Calculated properties

PBEsol gives the Ti3Cr2N5(100) surface in C2/m (4.3 Å film) a mean nearest-neighbour distance of 1.878 Å, a film thickness (nucleus to nucleus) of 3.139 Å and a shortest interatomic distance of 1.774 Å.
optB88-vdW gives the (110) surface of Sc3Al2N5 in I4/mmm (8.7 Å film) an electron affinity χ of 2.70 eV.
r²SCAN predicts that the (001) surface of ThGeO4 in I41/a (14.3 Å film) has an electron affinity χ of 2.51 eV.
RPBE predicts that the ordered InAs0.5Sb0.5(11-20) surface in P3m1 (6.7 Å film) has an electron affinity χ of 4.12 eV.
PBEsol gives the neutral point defect C_i in V6O7F5 in Amm2 (36-atom cell, from the pure elements) a formation energy E_f of 3.87 eV.
PBE+D3 gives the (110) surface of zinc-blende InP in F-43m (10.5 Å film) an ionization energy of 5.18 eV. Experiment gives it an ionisation energy of 5.85 eV ((110) face, photoemission).
LDA predicts that CoFe in Cmmm has a magnetization M of 2.21 μ_B/atom. Experimentally, Fe0.5Co0.5 (Pm-3m) has a saturation moment per atom of 2.42 μB (magnetization).
rev-vdW-DF2 gives the CoNi(001) surface in Fd-3m (5.2 Å film) (remark: doubtful: it includes the strain energy of another functional's geometry) a surface energy of 2.77 J/m2.
PBE predicts that Si3GeO8 in P3 has a volume of 16.6 Å³/atom.
HSE06 predicts that ordered Sn0.2Si0.8C in R3m has a calculated Eg of 1.69 eV.
PBEsol predicts that ZrP2 in Pnma has a lattice constant a of 6.425 Å, a cell parameter along the b axis of 3.478 Å and a length of lattice vector c of 8.728 Å. In the lab, it shows a = 6.493, b = 3.512, c = 8.743 Å (distorted PbCl2 type, orthorhombic, Pnma setting, powder XRD, on the paper's own axes).
PBEsol predicts that Ru4Pb4O13 in I-4m2 has a lattice constant a of 7.214 Å and a length of lattice vector c of 10.20 Å.
PBEsol predicts that the point defect Tl_Pb in a sheet of PbI2 (1 in 12) has a lattice constant a of 4.530 Å, a thickness excluding van der Waals radii of 3.738 Å, a mean dopant-site bond length (CN = 6) of 3.196 Å and a per-atom area change ΔA/A0 of -0.409 %.
PBE+D3 gives the ordered GaP0.5As0.5(100) surface in C2/m (13.1 Å film) (remark: doubtful: the gap is so narrow that the bands may be crossed or inverted) a calculated minimum direct band gap of 0.056 eV. Measurements on GaP0.5As0.5 (alloy, F-43m) find a smallest direct gap of 2.04 eV (polycrystal, 1e+17 carriers per cm³, 300 K, electroreflectance).
PBE gives the neutral point defect Sc_Al in ScAlSb2 in R3m (28-atom cell) an average outward relaxation of the first-neighbor shell around the defect of 0.137 Å and a maximum atomic displacement in the host lattice of 0.177 Å.
PET-OMat-S+D3(BJ) (machine-learned potential) gives InAlGaN3 in Cm an arithmetic mean of the Voigt and Reuss shear moduli of 86.78 GPa, a polycrystalline Young's modulus (Hill) of 221.0 GPa, a Γ-point frequency of the computational cell's topmost phonon branch of 721.9 cm⁻¹, a ΔE_mix vs. Cm InGa2N3 and Cm InAl2N3 of -1.916 meV atom⁻¹, a Poisson's ratio (Hill) of 0.273 and a HV (empirical estimate) of 13.10 GPa.
HSE06@PBE gives ordered PbS0.8Te0.2 in I4/m a calculated Eg of 0.55 eV.
optB86b-vdW gives the neutral point defect Vac_W in ordered W0.5Mo0.5OS in P-6m2 (24-atom cell) a DOS within ~0.4 eV of EF of 0.342 states/eV per atom.
rev-vdW-DF2 gives a 2D sheet of ordered Hf0.5Zr0.5S2 in C2/m (2 layers) an ionization energy of 6.57 eV.
r²SCAN gives Ta substituting for Hf (site 1 of 2) in Ca3Hf3Sn2C2 in P-4m2 (8.33% Ta) a DOS within ~0.4 eV of EF of 0.429 states/eV per atom.
PBE gives the point defect Fe_Ta in a sheet of TaS2 (1 in 12) (remark: doubtful) an electron work function of 5.18 eV.
SCAN predicts that MoCoSi in F-43m has a calculated Eg of 0.00 eV.
MS2 predicts that the Li4PH(001) surface in I41/a (6.0 Å film) (remark: doubtful: it includes the strain energy of another functional's geometry) has a surface energy of 0.73 J/m2.
HSEsol predicts that the B8 MgTe(10-10) surface (11.0 Å film) has an ionization energy of 6.20 eV.